DFT results

DFT (PBE) predicts that Al3As2Sb (#119) (+1.5% uniaxial strain along [001]) has a computed band gap of 1.05 eV. MACE-MPA-0 (machine-learned potential) gives a nanosheet of H2MnO2 (+2% biaxial strain in its plane) a minimum optical phonon frequency ω_min at the Γ point (imaginary modes negative) of 230.6 cm-1. DFT (PBEsol) gives Zn3SSeTe (P3m1) a unit-cell parameter a of 4.022 Å, a lattice parameter c of 19.75 Å, a mass density of 5.220 g/cm³ and a mean nearest-neighbour distance of 2.427 Å. r2SCAN meta-GGA gives Pb2ZrTiO6 (lead zirconium titanium oxide) (#8) a minimum optical phonon frequency ω_min at the Γ point (imaginary modes negative) of 32.38 cm-1. GFN1-xTB (tight binding) predicts that MoWS3Se (#156) (-0.75% biaxial strain in the (0001) plane) (remark: doubtful: it relaxed to a cell whose proportions differ from the given one's by over 8%) has a mean atomic volume of 17.5 A^3/atom. Experiment gives MnTe (P63/mmc) a formation enthalpy of -111.3 kJ/mol (powder, 298 K, calorimetry). r2SCAN meta-GGA predicts that α-MnTe (spins ferromagnetic) (remark: doubtful: it includes the strain energy of another functional's geometry) has a ΔEf of -0.40 eV atom⁻¹. rev-vdW-DF2 gives SnHfSSe3 (Pm) (remark: doubtful: it includes the strain energy of another functional's geometry) a ΔEf of -0.87 eV atom⁻¹. rev-vdW-DF2 gives HfPtSe4 (hafnium platinum selenide) (#164) (-1.5% biaxial strain in the (0001) plane) a mean atomic volume of 22.8 A^3/atom.